DFT results

crystal; symmetry; system; functional; remark; result; expt.
Co₄Fe₃; I4/mmm; -; r²SCAN; -; volume 11.3 Å³/atom; -
Cu2BeSnTe4; I-42m; (111) surface; r2SCAN+rVV10; -; surface energy 0.52 J/m2; -
Heusler AlVFe₂; -; (331) surface plane, spin-restricted; PBEsol; -; work function 4.44 eV; -
SnAu₃Ba₂; Pmm2; -; r2SCAN+rVV10; -; formation energy -0.75 eV/atom; -
PtNd₂Si₂; C2/m; -; r²SCAN; 4f moments left out; magnetic moment 0.00 μB/atom; -
GaSrN; P4/nmm; -; r²SCAN; -; magnetic moment 0.00 μB/atom; -
In₈BeY₇Te₁₆; C2; -; r²SCAN; -; "density 5.61 g/cm³; energy above competing phases 72 meV/atom; cohesive energy 3.78 eV/atom; states at Fermi level 0.09 per eV per atom"; -
BeHgTe₂; I4̄2d; -; r²SCAN; -; bulk modulus 49 GPa; -
In₃Mg₁₃; Amm2; -; r²SCAN; -; formation energy -0.05 eV/atom; -
Rb2Zn5Sb4; Cmcm; -; r²SCAN; -; volume 26.8 Å³/atom; volume = 26.49 Å³/atom (200 K, diffraction)
MgSn(BO3)2; R-3; -; r2SCAN's harmonic phonons, and in part a learned potential's expansion of a structure that it relaxed and DFT didn't; -; "zero-point shift of the gap, with r2SCAN's phonons -804 meV; shift of the gap at 300 K from the static crystal's, with r2SCAN's phonons -966 meV; change of the gap with temperature near 300 K, with r2SCAN's phonons -1.061 meV/K"; -
Al₂CaSb₂O₇; R32; -; r²SCAN; -; volume 15.2 Å³/atom; -
CeRbTe₂; R3̄m; (101̄4) surface plane; r²SCAN; -; ionization potential 3.95 eV; -
chalcopyrite BeGeP₂; -; -; HSE06; -; "complexity factor of the holes in HSE06 1.7; hole mass in HSE06, in the lightest direction 0.42 mₑ; hole mass in HSE06, in the heaviest direction 0.47 mₑ; least vertical distance from the holes' band to the next, near its edge, in HSE06 0.02 eV; assured complexity factor of the holes in HSE06 1.7; assured density-of-states mass of the holes in HSE06 0.62 mₑ"; -
GaTi₃C; Cmcm; dilute Mn impurity; r²SCAN; -; "heat of solution of Mn 0.24 eV; heat of solution of Mn at saturation 0.49 eV; change of volume by one atom of Mn 0.1 Å³"; -
GeSeS; P2₁/c; -; HSE06+D3; -; "theoretical least direct gap 2.87 eV; theoretical band gap with spin-orbit coupling 2.47 eV; density 4.15 g/cm³; energy above competing phases 6 meV/atom"; GeSeS (α): density = 4 g/cm³
Chevrel phase Mo₆HoSe₈; -; (213̄1) surface plane; r²SCAN; perhaps lowered by a distortion; surface energy 0.50 J/m2; -
M′-type TaNdO₄; -; -; HSE06; 4f moments left out; magnetic moment 0.00 μB/atom; -
Cs2SrTa2O7; I4/mmm; -; r²SCAN; -; "density 7.05 g/cm³; energy above competing phases -20 meV/atom; cohesive energy 6.21 eV/atom"; -
Cr₃Sr₂As₂O₂; I4/mmm; -; r2SCAN+rVV10; -; magnetic moment 0.00 μB/atom; -
HfBaN₂; P4/nmm; -; G₀W₀@r2SCAN; -; theoretical excess of the least direct gap over the band gap by G0W0, before the exciton 0.00 eV; -
AgSi₁₅C₁₆; Cm; -; r²SCAN; -; magnetic moment 0.00 μB/atom; -
La4AgO7; P-1; carriers: electrons; HSE06; without spin-orbit coupling; "electron mass in HSE06, in the lightest direction 0.52 mₑ; assured density-of-states mass of the electrons in HSE06 5.13 mₑ; complexity factor of the electrons in HSE06 9.5; assured complexity factor of the electrons in HSE06 6.7; least vertical distance from the electrons' band to the next, near its edge, in HSE06 0.00 eV; least vertical distance from the electrons' band to the next, near its edge, in HSE06, up to 5 eV 0.00 eV"; -
VAgF₆; C2/m; -; r²SCAN; -; formation energy -2.55 eV/atom; -